{"formula": "Zr2ZnSi", "sg": "P4/mmm", "xc": "PBEsol", "formation energy [eV per atom]": -0.4}
{"formula": "Zr2Co", "sg": "I4/mcm", "xc": "PBEsol", "formation energy [eV per atom]": -0.3, "observed": "formation enthalpy -79.19 kJ/mol (298 K, direct synthesis calorimetry)"}
{"formula": "In5AgS8", "sg": "F-43m", "xc": "revTPSS", "remark": "doubtful: it includes the strain energy of another functional's geometry", "formation energy [eV per atom]": -0.5}
{"formula": "Pb2In2O5", "sg": "P4/mmm", "xc": "LDA", "formation energy [eV per atom]": -1.4}
{"formula": "La3YSc4S12", "sg": "Pm", "xc": "MS0", "formation energy [eV per atom]": -2.3}
{"formula": "In2AlGaSe6", "sg": "P1", "xc": "HSE06", "remark": "doubtful: it includes the strain energy of another functional's geometry", "formation energy [eV per atom]": -0.7}
{"formula": "ZrCo2Si2", "sg": "I4/mmm", "xc": "PBEsol", "formation energy [eV per atom]": -0.9}
{"formula": "NaKS", "sg": "P4/nmm", "xc": "mBEEF", "formation energy [eV per atom]": -1.0}
{"formula": "Ba2AuN", "sg": "R-3m", "xc": "r2SCAN", "formation energy [eV per atom]": -0.7}
{"formula": "Ni2CuIn", "sg": "I-4m2", "xc": "PET-OMat-S (machine-learned potential)", "formation energy [eV per atom]": 0.0}
{"formula": "Sr2Au", "sg": "Pnnm", "xc": "MS-PBEl", "formation energy [eV per atom]": -0.5}
{"formula": "BaLa2Se4", "sg": "Fd-3m", "xc": "PBEsol", "formation energy [eV per atom]": -1.9}